Calculated properties

compound, symmetry, case, method, result, experiment
C15 Laves phase CeIr2, -, -, RPBE, volume 18.8 Å³ per atom, -
beryllium bromide, "Ibam, #72", -, SCAN, lattice constant a 5.692 Å; lattice constant b 10.592 Å; lattice constant c 5.545 Å, "a = 5.569, b = 10.405, c = 5.543 Å (diffraction, on the paper's own axes)"
thoria, "Fm-3m, #225", -, vdW-DF3-opt2, bulk modulus 197 GPa, "bulk modulus 193 GPa (single crystal, 298 K, from ultrasonic single-crystal constants)"
CrB-type ZrNi, -, -, B3LYP, volume 17.0 Å³ per atom, volume 16.65 Å³/atom (diffraction)
dicalcium cuprate, "Immm, #71", -, PBE+D3, lattice constant a 3.234 Å; lattice constant b 3.795 Å; lattice constant c 12.096 Å, "a = 3.259, b = 3.779, c = 12.239 Å (diffraction, on the paper's own axes)"
Li2CdGeS4, Pmn21, -, DFT (r2SCAN), volume 21.3 Å³ per atom, "volume 21.10 Å³/atom (296 K, diffraction)"
SnGeS3, "P2_1/c, #14", using the r2SCAN-rVV10 relaxed structure, PBE0, computed least direct gap 3.01 eV, band gap 2.23 eV
Pb4Ga4GeS12, "P-42_1c, #114", -, DFT (PBE), lattice constant a 12.948 Å; lattice constant c 6.281 Å, "a = 12.673, c = 6.128 Å (tetragonal)"
zincblende beryllium telluride, -, -, hybrid DFT (HSE06), computed band gap 2.65 eV, band gap 2.7 eV (zincblende)
Ti2Ga, P63/mmc, -, SCAN, volume 15.9 Å³ per atom, volume 16.15 Å³/atom (diffraction)
gillespite I (BaFeSi4O10), -, -, r2SCAN+rVV10, computed least direct gap 2.11 eV, -
rocksalt strontium oxide, -, -, DFT (PBE), computed band gap 3.32 eV, band gap 5.8 eV
α-aluminum oxide, "R-3c, #167", -, rev-vdW-DF2, volume 8.7 Å³ per atom, volume 8.50 Å³/atom (diffraction)
dinickel silicide, "Pnma, #62", -, RPBE, lattice constant a 5.071 Å; lattice constant b 3.757 Å; lattice constant c 7.121 Å, "a = 4.992 Å (orthorhombic Pnma, Pnma setting, diffraction, on the paper's own axes)"
Fe3Al2Si4, Cmcm, -, r2SCAN+rVV10, cohesive energy 4.88 eV per atom, -
RbOs2O6, "Fd-3m, #227", -, DFT (LDA), spin moment of Os 0.00 μB, -